| Formula | Space group | System | Method | Remark | Result | lab value |
|---|---|---|---|---|---|---|
| intermetallic IrSn | P6$_3$/mmc | fixed AuSn cell | PBE | - | N(E) within ~0.2 eV of E$_F$ 0.920 states/eV per atom; average electron speed at the Fermi level 3.751 10⁵ m/s; spin polarisation near the Fermi level -15.04 %; largest local magnetic moment (spin contribution) 0.120 Bohr magnetons | - |
| anatase TiO2 | I41/amd | at 5 GPa | PET-OMAD-S (machine-learned potential) | - | volume per atom 11 Å³/atom | TiO2 (I41/amd) at ambient pressure: volume 11.36 Å³/atom (diffraction) |
| rock-salt lanthanum monosulphide | - | - | r2SCAN | - | Debye characteristic temperature from elastic data 312.5 K | Debye temperature 276 K (calorimetric, low-temperature specific heat) |
| scandium gallium nitride (Sc$_2$GaN$_3$) | Immm | - | r2SCAN | - | volume per atom 11 Å³/atom | - |
| white tin (elemental tin) | - | under 8 GPa pressure | PW91 | - | ρλ perpendicular to the c-axis 7.629 10⁻¹⁶ Ω m²; ρ$_{0λ}$ along c 8.893 10⁻¹⁶ Ω m² | - |
| rock-salt yttrium monoantimonide | - | - | PET-OMAD-S (machine-learned potential) | without LO-TO splitting | maximum zone-center phonon frequency (no LO-TO splitting) 161 cm^-1 | - |
| intermetallic LiPd$_2$Sn | Fm$\bar{3}$m | - | PBEsol | without LO-TO splitting | maximum zone-center phonon frequency (no LO-TO splitting) 359 cm^-1 | - |
| indium gallium nitride (In$_2$GaN$_3$) | P$\bar{3}$m1 | biaxially strained by +2% in the (0001) plane | MACE-MPA-0 (machine-learned potential) | without LO-TO splitting | maximum zone-center phonon frequency (no LO-TO splitting) 495 cm^-1 | - |